1. langasite-type La3Ga5SnO14, -3% equibiaxial strain in (0001), other strain components zero: PET-OMAD-S (machine-learned potential) strain energy 21.00 meV per atom, mean in-plane stress σ_∥ (positive = tensile) -8.744 GPa
2. SnGe3Pb6 [I-4m2], -1.5% biaxial strain in the (001) plane: r2SCAN cell volume per atom 34.8 Å³/atom
3. Sc5C3N [P63mc]: BEEF-vdW heat of formation -0.68 eV per atom
4. Mn7InN2 [P4/mmm]: PBEsol (remark: doubtful) electronic DOS in a window of about ±0.2 eV centered on the Fermi energy 0.921 states/eV per atom, DOS spin polarization near E_F -33.20 %, largest local magnetic moment (spin contribution) 2.330 μ_B
5. Sr2PtPd3Ga4 [P-4m2]: PBEsol heat of formation -0.75 eV per atom
6. V5Se4 [I4/m], (001)-plane biaxial strain: +0.75%: PBEsol (remark: doubtful: the average over energy may be far from the value at the Fermi level itself, and can even change the other way) electronic DOS in a window of about ±0.2 eV centered on the Fermi energy 0.697 states/eV per atom
7. BaScO6I [P312]: PBEsol cell volume per atom 15.6 Å³/atom
8. ZrNbFe2P2 [Pmn21], +3% shear strain between [001] and [010]: PBEsol strain energy 5.569 meV per atom, shear stress τ 4.547 GPa
9. 2H-tungsten disulphide [P63/mmc], [11-20]–[1-100] shear strain: +2.4%: GFN1-xTB (tight binding) hole effective mass (harmonic mean over directions) 0.640 m₀, strain energy 2.536 meV per atom, shear stress τ 1.982 GPa; vs lab value: WS2 (single layer, P63/mmc): hole mass 0.39 m_e (monolayer, film, 300 K, parabolic fit of ARPES bands)
10. Ba3Sc4O9 [R-3]: PET-MAD-S 1.6+D3(BJ) (machine-learned potential) cell volume per atom 14.2 Å³/atom
11. Ba3Au2Zn2P4 [P-3m1], -3% biaxial strain in the (0001) plane: MACE-MPA-0 (machine-learned potential) strain energy 17.43 meV per atom, mean in-plane stress σ_∥ (positive = tensile) -4.035 GPa
12. MoFeCoGe [F-43m]: PBEsol Debye temperature from elastic constants 381.0 K